We ran HSE03 on monoclinic Sn2GeSe2S (#8) and found that its computed band gap is 0.32 eV.
When BaO (Fm-3m) is measured, the highest zone-centre phonon is 146 cm⁻¹ (infrared TO mode). When BaO (F-43m) is calculated with PET-OMAD-S (machine-learned potential) (remark: without LO-TO splitting), the highest zone-center phonon is 268 cm-1.
When monoclinic AuNO2F6 (#10) (at 2 GPa) is calculated with HSE06+D3(BJ), the computed band gap is 4.27 eV.
When hexagonal potassium gold iodide KAuI2 (#194) is calculated with PET-OMAD-S (machine-learned potential), the formation energy is -0.74 eV/atom.
We ran AM05 on cubic titanium chromium nitride TiCr3N4 (#221) (remark: not the ground state; doubtful: it includes the strain energy of another functional's geometry) and found that its energy of mixing from TiN and CrN in the Fm-3m structure is -39.28 meV/atom.
When trigonal SeP2O6F2 (#147) is calculated with rVV10, the formation energy is -1.82 eV/atom.
When orthorhombic NbAl2 intermetallic (#59) is calculated with MACE-MPA-0 (machine-learned potential), the volume is 16.5 Å³/atom.
We ran rMS-RPBEl on CuAu-ordered GaP0.5As0.5 and found that its volume is 22.0 Å³/atom.